* titanium(IV) oxide(B) (C2/m): PBEsol+U effective mass of electrons 2.55 mₑ; vs lab value: TiO2 (anatase, I41/amd): electron mass 1 m_e (single crystal)
* BiSb₃Se₃Te₃ (R3m): r²SCAN+D4 theoretical VBM–CBM gap 0.2 eV
* tantalum niobium boride TaNb₂B₂ (P4/mbm), (001)-plane biaxial strain: +4.5%: WC N(E) within ~0.2 eV of EF 0.351 states/eV per atom
* GeSnSSe (R3m): SevenNet-l3i5 (machine-learned potential) c44 19.24 GPa, Poisson's ratio (Voigt–Reuss–Hill average) 0.314, longitudinal wave velocity of the polycrystalline aggregate 3.189 km/s, transverse acoustic velocity vT in polycrystalline form 1.661 km/s, ΘD (elastic) 188.8 K
* cadmium manganese telluride CdMnTe₂ (Cm): PBE theoretical VBM–CBM gap 1.0 eV; vs lab value: CdMnTe2 (alloy, F-43m): band gap 2.1 eV (293 K, optical absorption edge)
* wurtzite beryllium monoxide (P6₃mc), -1.5% [0001] uniaxial strain: SevenNet-l3i5 (machine-learned potential) mean atomic volume 7 A^3/atom; vs lab value: unstrained BeO (P63mc): volume 6.90 Å³/atom (diffraction)
* AgBiGe₂P₄ (I-4), (001)-plane biaxial strain: +1%: LDA N(E) within ~0.2 eV of EF 0.197 states/eV per atom, ΔE vs. the undeformed cell 0.746 meV atom⁻¹, mean in-plane stress (negative in compression) 0.529 GPa
* FeCoNi6 (P4/mmm): PBEsol mean atomic volume 11 A^3/atom
* IrPtAl2 (P4/mmm): SevenNet-0 (machine-learned potential) lowest optical phonon frequency at Γ (imaginary shown as negative) 37.41 1/cm
* quartz-type germanium(IV) oxide: rigid-ion Morse (force field) mean atomic volume 17 A^3/atom; vs lab value: volume 13.54 Å³/atom (298 K, diffraction)
* lead palladium selenide PbPd₃Se₄ (Pmmm), keeping the PbPd₃S₄ lattice: PBEsol N(E) within ~0.2 eV of EF 0.300 states/eV per atom
* LuYIn₄Ga₂ intermetallic (Pmm2), +3% biaxial strain in (001), no Poisson relaxation: PBEsol avg. NN distance rNN 3.137 angstrom, shortest Y–neighbor distance in the first coordination shell 3.117 angstrom, maximum first-shell bond length around yttrium 3.236 angstrom
* CdAl₂O₄ (cadmium aluminum oxide) (R3m): PBEsol mean atomic volume 11 A^3/atom
* Zr₃SiO₈ (P-43m), +2.4% [110] uniaxial strain: GLLB-SC effective mass of electrons 2.88 mₑ
* chalcopyrite copper indium selenide (I-42d), (001)-plane biaxial strain: -1.5%: PET-OMat-S+D3(BJ) (machine-learned potential) ΔE vs. the undeformed cell 1.840 meV atom⁻¹, mean in-plane stress (negative in compression) -0.832 GPa
* ordered In₀.₅Al₀.₅P₀.₅Sb₀.₅ (Pmm2), strained +3% in shear between [010] and [100]: PBE lowest optical phonon frequency at Γ (imaginary shown as negative) 65.25 1/cm
* sillimanite (Al₂SiO₅), +2% [001] uniaxial strain: PBEsol (remark: doubtful) direction-averaged hole mass mh (harmonic mean) 2.453 mₑ
* ZrSSe (C2/m), +1.5% uniaxial strain along [010]: PBE+D3(BJ) (remark: without LO-TO splitting) ω_max(Γ) 307 1/cm
* ordered Cd₀.₅Zn₀.₅O (P3m1), (0001)-plane biaxial strain: +1%: r²SCAN theoretical min. direct gap 0.375 eV
* PbAlS₂F (P4/mmm), strained +4.5% in shear between [001] and [100]: PET-MAD-S 1.6 (machine-learned potential) (remark: without LO-TO splitting) ω_max(Γ) 436 1/cm
* TaNbRe2 (C2/m): PBE N(E) within ~0.2 eV of EF 0.566 states/eV per atom, mean Fermi velocity ⟨vF⟩ 6.179 10⁵ m/s
* AlB₃N₃P (Pmm2): GFN1-xTB (tight binding) lowest optical phonon frequency at Γ (imaginary shown as negative) -243.6 1/cm
* ordered W₀.₇₅Mo₀.₂₅Se₀.₅Te₁.₅ (Pm), +1% biaxial strain in (001), no Poisson relaxation: PBE+D3(BJ) N(E) within ~0.4 eV of EF 0.300 states/eV per atom, ΔE vs. the undeformed cell 2.620 meV atom⁻¹, mean in-plane stress (negative in compression) 1.890 GPa
* lanthanum scandium aluminum oxide La₂ScAlO₆ (C2/m): r²SCAN direction-averaged hole mass mh (harmonic mean) 1.457 mₑ